Simulation summary

Task: estimate the HSE result for ordered Cs₀.₅Na₀.₅TlBeF₄ (P3m1).
Answer: formation energy -2.8 eV per atom

Task: estimate the GGA-PBE result for the Dy-Pt-In compound DyPt₂In (Fm3̄m).
Answer: density 14.06 g/cm³ and states at Fermi level 0.45 per eV per atom

In the lab, CrF2 (P21/c) shows a volume of 12.96 Å³/atom (diffraction).
Task: estimate the r2SCAN+U result for chromium difluoride (CrF₂) (C2/c).
Answer: volume 14 Å³ per atom

Q: What does r2SCAN+rVV10 give for Na2TlVSe4 (I-42m)?
A: The magnetic moment is 0.0 μB per atom.

Q: What does HSE give for the magnesium zirconium nickel antimonide MgZrNi₂Sb₂ (I4̄2d)?
A: The theoretical band gap is 0.4 eV.

Task: estimate the HSE result for stannite CuZn₂GaSe₄ (I4̄2m).
Answer: theoretical band gap 1.9 eV

Task: estimate the r²SCAN result for the copper chromium telluride CuCrTe₂ (Fd3̄m).
Answer: density 7.04 g/cm³, energy above competing phases 181 meV/atom, cohesive energy 3.15 eV/atom and states at Fermi level 0.37 per eV per atom

Task: estimate the r²SCAN result for the Mg-Mn-Co-Ni compound MgMn₄CoNi₄ (Amm2).
Answer: density 7.19 g/cm³, energy above competing phases 7 meV/atom, cohesive energy 4.05 eV/atom and states at Fermi level 0.17 per eV per atom

Task: estimate the spin-polarised G0W0 from HSE06 (with PBEsol+U's spin-orbit coupling added) result for AgCoF3 (R-3c) (start: HSE06).
Answer: band gap by G0W0 from HSE06 with spin-orbit coupling 4.57 eV, splitting of the conduction edge between the spins by G0W0 from HSE06 with spin-orbit coupling 0.00 eV and margin from the conduction edge up to the lowest empty d level by G0W0 from HSE06 with spin-orbit coupling 3.01 eV

Task: estimate the GGA-PBE result for Na3YCl6 (R-3).
Answer: formation energy -2.1 eV per atom

Task: estimate the the RPA on formation and cohesion (on PBEsol's orbitals) result for LZC (Li₂ZrCl₆) (R3̄).
Answer: cohesive energy by the RPA 3.71 eV per atom

Q: What does r2SCAN+rVV10 give for Li₃I₂Cl (I4̄m2)?
A: The volume is 27 Å³ per atom.